## TcCl3 in R-3c
DFT-r2SCAN results
mean atomic volume: 21.0 A^3/atom
measured: TcCl3 (C2/m): volume 21.35 Å³/atom (100 K, diffraction)

## Zn3Ho in Cmcm, no spin
DFT-r2SCAN results
remark: 4f levels left out
calculated energy gap: 0.00 eV

## Cu2O5S in Fddd
r2SCANh results
mean atomic volume: 11.0 A^3/atom
measured: Cu2O5S (C2/m): volume 11.94 Å³/atom (diffraction)

## K4Cu2Sb3Te8 in R3m
DFT-r2SCAN results
total magnetic moment per atom: 0.00 μB per atom

## FeNaO2 in P63mc
r2SCAN+U results
calculated Eg^dir: 1.86 eV

## Ir2Os4Hf2B in P4/mmm
DFT-r2SCAN results
heat of formation: -0.51 eV/atom

## AgDySe2 in P212121
DFT-HSE06 results
remark: 4f levels left out
calculated Eg^dir: 1.99 eV

## AlLi2NaF6 in R3
DFT-r2SCAN results
clamped-ion permittivity ε∞ computed with the r2SCAN functional: 1.89

## Mo3CuS3 in P63/mmc
a Pourbaix diagram (r2SCAN, with tabulated energies of ions and oxides) results
mole fraction of constituent elements other than O and H leached or evolved as gas at 0 V, pH 0: 26 %
Pilling–Bedworth ratio for the O-containing solids formed at pH 0 and 0 V: 0.0
energy above the Pourbaix hull at pH = 0 and E = 0 V: 0.46 eV/atom

## EuF2 in Fm-3m
DFT-PBE results
mean atomic volume: 16.9 A^3/atom
measured: volume 16.23 Å³/atom (diffraction)

## K2O in I4/m
DFT-HSE06 results
mean atomic volume: 32.3 A^3/atom
measured: K2O (Fm-3m): volume 22.22 Å³/atom (diffraction)

## CsLi3Cd2Te4 in I-4m2
DFT-r2SCAN results
calculated energy gap: 2.06 eV

## FeBiSr2O6 in R32
r2SCAN+U results
total magnetic moment per atom: 0.00 μB per atom

## UPSe in P4/nmm
DFT-r2SCAN results
energy liberated by reaction with solid H2O: 1.08 eV per molecule

## Au2IrGd6 in P-62m
DFT-r2SCAN results
bulk elastic modulus: 67 GPa

## Cr2FeCs4F12 in C2/m
r2SCAN+U results
remark: the magnetic order is undecided
maximum on-site magnetic moment: 3.54 μ_B
spontaneous magnetization: 0.37 T
min(E_non-FM) − EFM: 0.0 meV per magnetic atom